Simulation summary

Crystal; Space group; Case; Functional; Remark; Result; experimental value
Mg₂NiO₃; P-3m1; neutral O vacancy (next to 3 Mg and 3 Ni), 54-atom cell; r2SCAN meta-GGA; -; "average outward displacement of the defect's nearest neighbors -0.021 Å; maximum host-atom displacement 0.124 Å"; -
Bi₃InSb₂Te₉; Cm; ultrathin sheet, 2 layers; r2SCAN+D3(BJ)+SOC; doubtful; electron affinity (EA) 4.91 eV; -
Co₂P₂Y(100); P4/nmm; 3.9 Å film; GGA-PBEsol; -; surface formation energy 1.64 J/m²; -
CrIr₃(311); Pm-3m; 3.4 Å film; PET-OMat-S (machine-learned potential); -; surface formation energy 2.89 J/m²; -
double perovskite Ca2FeOsO6; P21/c; (010) surface, 11.0 Å film; HISS; doubtful: the run may have ended in a false, metastable or unconverged electronic or spin state; computed energy gap 1.90 eV; bulk Ca2FeOsO6 (P21/c): band gap = 1.2 eV
La₆PtZn₅; C2/m; neutral Pt-on-Zn antisite (next to 8 La), 36-atom cell; GGA-PBEsol; -; density of states within about 0.4 eV of the Fermi energy 0.833 states/eV per atom; -
HfO₄V; -; (001)-oriented film, about 10 Å thick ({110} on the underlying tetragonal axes), with Se for the outermost O; GGA-PBEsol; doubtful; WF 5.81 eV; -
In₄Sc₅Zr(110); P4/mmm; 7.0 Å film; HSE12s; -; computed energy gap 0.00 eV; -
ordered TiFe₂Al₀.₅Ga₀.₅; Pmma; Hf-for-Ti substitution (14-fold site), 25% Hf; r2SCAN+rVV10; doubtful; "density of states within about 0.4 eV of the Fermi energy 0.590 states/eV per atom; spin polarisation near the Fermi level -20.50 %; total magnetic moment per cell 11.46 μ_B; maximum site-projected spin moment 2.296 μ_B"; -
orthorhombic perovskite O₃ScY; -; Nb-for-Y substitution, 25% Nb; r2SCAN meta-GGA; doubtful: two programs disagree under PBEsol; maximum site-projected spin moment 1.133 μ_B; -
CoSi₂Ta₂; Immm; -; HSE06 hybrid DFT; -; computed energy gap 0.00 eV; -
ordered GeS₁.₅Se₀.₅; Cm; P-for-S substitution (site 2 of 3), 16.7% P; r2SCAN+D3(BJ); -; "computed widest band gap in the vicinity of the Fermi level 0.849 eV; computed E_LUMO − E_HOMO 0.849 eV"; -
IrO₃Sr₂; -; (100)-oriented film, about 7 Å thick (on the ordered crystal's own axes), with Co for the outermost Ir; r2SCAN meta-GGA; -; computed energy gap 0.00 eV; -
half-Heusler GePtTi; -; Cr-for-Ge substitution, 1 in 8; GGA-PBEsol; -; substitutional energy 3.67 eV; -
AuCu₅Sn₄; P1; neutral Sn vacancy (site 2 of 4), 30-atom cell; GGA-PBEsol; -; density of states within about 0.4 eV of the Fermi energy 0.348 states/eV per atom; -
BiO₈SiSrV; P3; -; WC; -; enthalpy of formation -2.02 eV/atom; -